First-principles data

When Cr2ZrTiN4 (Pmm2) is calculated with PBE (remark: doubtful: it includes the strain energy of another functional's geometry), the formation energy per atom is -1.10 eV atom⁻¹. We ran PET-OMat-S (machine-learned potential) on SnGe$_{7}$Si$_{4}$ (#8) (-1.5% biaxial strain in the (010) plane) and found that its volume per atom is 23.0 A^3/atom. We ran PBE+D3(BJ) on Sb$_{4}$As$_{3}$I$_{3}$ (#12) (-1% biaxial strain in the (001) plane) and found that its maximum first-shell Sb–neighbour separation r$_{max}$ is 3.537 Å and its lattice strain perpendicular to the (001) planes is 1.281 %. When Cs$_{2}$Pt$_{3}$S$_{2}$Se$_{2}$ (#42) (-1% biaxial strain in the (001) plane) is calculated with PBEsol, the volume per atom is 27.3 A^3/atom. We ran PBEsol on ordered CdS$_{0.8}$Se$_{0.2}$ (#160) and found that its hole effective mass (harmonic mean over directions) is 0.290 mₑ. Measurements on unstrained TaNO (C2/m) find a volume of 13.51 Å³/atom (diffraction). We ran PBEsol on gamma-TaNO (+1.5% uniaxial strain along [010]) and found that its volume per atom is 13.5 A^3/atom. We ran PET-MAD-S 1.6 (machine-learned potential) on LaPt$_{2}$GePb (#25) and found that its formation energy per atom is -0.79 eV atom⁻¹. When Zn$_{3}$V$_{2}$O$_{8}$ (#64) is calculated with r2SCAN, the volume per atom is 11.1 A^3/atom. When ZnGa$_{2}$Se$_{4}$ (#40) (-0.5% biaxial strain in the (001) plane) is calculated with PBEsol, the E$_{strain}$ is 0.347 meV per atom and the average of the two in-plane principal stresses (tension taken as positive) is -0.271 GPa. We ran PBEsol on gamma-LiBO$_{2}$ (-1% uniaxial strain along [001]) and found that its min. optical phonon freq. at Γ (imag. as negative) is 297.7 cm-1, its average electronic part of the relative permittivity is 2.971, its orientationally averaged refractive index in the long-wavelength limit is 1.724 and its optical anisotropy Δn (n$_{e}$ − n$_{o}$) is 0.018. We ran SCAN on ScAlN2 (P4/mmm) and found that its min. optical phonon freq. at Γ (imag. as negative) is 116.3 cm-1. Experiment gives RbTaO3 (C2/m) a volume of 16.53 Å³/atom (diffraction). When RbTaO$_{3}$ (#160) is calculated with MACE-MPA-0 (machine-learned potential), the volume per atom is 13.7 A^3/atom. When ordered Si$_{0.5}$Ge$_{0.25}$Sn$_{0.25}$ (#156) (+1.5% uniaxial strain along [11-20]) is calculated with r2SCAN, the volume per atom is 24.5 A^3/atom. When CuCdScO3 (P3m1) is calculated with MACE-MPA-0 (machine-learned potential), the min. optical phonon freq. at Γ (imag. as negative) is 42.11 cm-1. We ran rev-vdW-DF2 on α-SnSe (+2.25% uniaxial strain along [010]) (remark: doubtful) and found that its electron effective mass m* is 0.15 mₑ. When CaSO$_{4}$ (#216) is calculated with SCAN (remark: doubtful: the differences between the cells may be largely numerical noise or rounding), the electron effective mass m* is 0.71 mₑ. When TaNbO$_{5}$ (#10) (+1% biaxial strain in the (100) plane) is calculated with r2SCAN, the maximum first-shell O–neighbour separation r$_{max}$ is 2.079 Å and the lattice strain perpendicular to the (100) planes is -0.705 %. When Sn2SSe2Te (P3m1) (at 4 GPa) is calculated with r²SCAN+D3(BJ)-ATM+SOC, the calculated energy gap is 0.00 eV. When alpha-LiAlO$_{2}$ is calculated with r²SCAN+D3(BJ), the calculated minimum vertical band gap is 7.522 eV. We ran PET-OMAD-S (machine-learned potential) on W$_{2}$O$_{3}$S$_{3}$ (#65) and found that its volume per atom is 18.7 A^3/atom. When rock-salt InN (started as Pmmn) is calculated with PBEsol, the mean density of states in a window of roughly ±0.4 eV centred on E$_{F}$ is 0.047 states/eV per atom. Experiment gives unstrained FePd (alloy, Fm-3m) a saturation moment per atom of 1.685 μB (magnetic induction). When FePd (#194) (+2% biaxial strain in the (0001) plane) is calculated with PBE, the total magnetic moment per atom is 1.63 μB/atom. Experiment gives unstrained Fe2PO5 (Pnma) an ordered moment of 4.22 μB (for Fe, the larger of two iron sites, at 12.1 K). We ran PBEsol on β-Fe$_{2}$PO$_{5}$ (-0.5% uniaxial strain along [110]) and found that its mean density of states in a window of roughly ±0.4 eV centred on E$_{F}$ is 0.522 states/eV per atom, its largest local spin magnetic moment μ$_{spin}$ is 3.538 μB, its E$_{strain}$ is 0.136 meV per atom and its applied uniaxial stress (σ > 0 for tension) is -0.885 GPa. We ran PBEsol+D3(BJ) on InGa3Te2Se2 (P3m1) and found that its volume per atom is 26.6 A^3/atom. When SnAl$_{2}$HfO$_{6}$ (#123) (at 6 GPa) is calculated with PBE, the volume per atom is 10.1 A^3/atom. We ran WC on WMoGeSi$_{3}$ (#38) (remark: doubtful) and found that its mean density of states in a window of roughly ±0.2 eV centred on E$_{F}$ is 0.109 states/eV per atom. When SnSi5 (Imm2) is calculated with WC, the calculated energy gap is 0.23 eV. When TeMoO$_{6}$ (#191) is calculated with PET-OMAD-S (machine-learned potential), the min. optical phonon freq. at Γ (imag. as negative) is -307.8 cm-1. Experimentally, Si3N4 (cubic spinel, Fd-3m) has a band gap of 4.8 eV (powder, soft X-ray absorption and emission spectroscopy). When willemite-II Si$_{3}$N$_{4}$ is calculated with PBE0@PBE, the calculated energy gap is 6.20 eV. We ran PBEsol on BaSrTi$_{2}$O$_{6}$ (#107) (+4.5% uniaxial strain along [100]) (remark: without LO-TO splitting) and found that its highest optical phonon frequency at Γ is 765 cm-1. When InTe (tetragonal, I4/mcm) is measured, the density is 6.29 g/cm³. We ran PBE+D3(BJ) on InTe (#160) and found that its theoretical density is 5.723 g/cm³, its average nearest-neighbor distance ⟨d$_{NN}$⟩ is 2.825 Å, its lattice parameter a is 4.324 Å, its unit-cell parameter c is 26.06 Å and its average Te-site bond length (3 nearest neighbors) is 2.860 Å. We ran r²SCAN+D3(BJ) on K$_{2}$SrH$_{2}$Br$_{2}$ (#123) (at 4 GPa) and found that its relative volume change is -18.35 %.